Computed values

## FeCl₂ (R3̄m), biaxially strained by +1.5% in the (0001) plane
DFT (PBEsol) results
N(E) within ~0.2 eV of E_F: 0.818 states/eV per atom
average Fermi velocity: 1.487 10⁵ m/s
degree of spin polarisation around E_F: -100 %
largest local magnetic moment (spin contribution): 3.428 Bohr magnetons
experiment: unstrained FeCl2 (rhombohedral, R-3m): ordered moment 4.5 μB (for Fe, neutron diffraction)

## LiC6 (P6/mmm), +3% biaxial strain in the (0001) plane
DFT (PBEsol) results
N(E) within ~0.2 eV of E_F: 0.162 states/eV per atom
elastic strain energy: 45.06 meV per atom
⟨σ_∥⟩ (tension positive): 28.80 GPa

## Pt5ZnSi (P4/mmm)
DFT-LDA results
remark: doubtful
N(E) within ~0.2 eV of E_F: 0.619 states/eV per atom

## Mn₃InC (Pm3̄m)
r2SCAN meta-GGA results
N(E) within ~0.2 eV of E_F: 0.503 states/eV per atom
degree of spin polarisation around E_F: -26.48 %
largest local magnetic moment (spin contribution): 3.036 Bohr magnetons

## Cs-I, -1.6% uniaxial strain parallel to [001]
r2SCAN meta-GGA results
N(E) within ~0.2 eV of E_F: 1.180 states/eV per atom
average Fermi velocity: 6.154 10⁵ m/s

## CSi₃ (P3m1)
DFT-LDA results
N(E) within ~0.2 eV of E_F: 0.221 states/eV per atom
average Fermi velocity: 5.576 10⁵ m/s

## D03 Fe₃Ga
DFT (PBE) results
N(E) within ~0.2 eV of E_F: 0.816 states/eV per atom
average Fermi velocity: 2.617 10⁵ m/s
degree of spin polarisation around E_F: -39.93 %
largest local magnetic moment (spin contribution): 2.387 Bohr magnetons
experiment: ordered moment 1.7 μB (for Fe)

## KTi₂CP (P4mm), biaxially strained by -0.75% in the (110) plane
DFT (PBEsol) results
remark: doubtful
N(E) within ~0.2 eV of E_F: 0.316 states/eV per atom

## K₂LiMnF₆ (Fm3̄m)
DFT (PBE) results
N(E) within ~0.2 eV of E_F: 0.439 states/eV per atom
degree of spin polarisation around E_F: 100 %
largest local magnetic moment (spin contribution): 3.578 Bohr magnetons

## Ta₂NbMoP₄ (P3m1), biaxially strained by +4.5% in the (0001) plane
LDA (VWN) results
N(E) within ~0.2 eV of E_F: 0.290 states/eV per atom

## Nb7V (P2/m), +0.8% uniaxial strain along [010]
DFT (PBEsol) results
N(E) within ~0.2 eV of E_F: 1.492 states/eV per atom
elastic strain energy: 0.262 meV per atom
uniaxial tensile stress (negative in compression): 0.446 GPa

## RbC₈ (P6/mmm), biaxially strained by +1% in the (0001) plane
DFT (PBE) results
N(E) within ~0.2 eV of E_F: 0.245 states/eV per atom
⟨σ_∥⟩ (tension positive): 5.984 GPa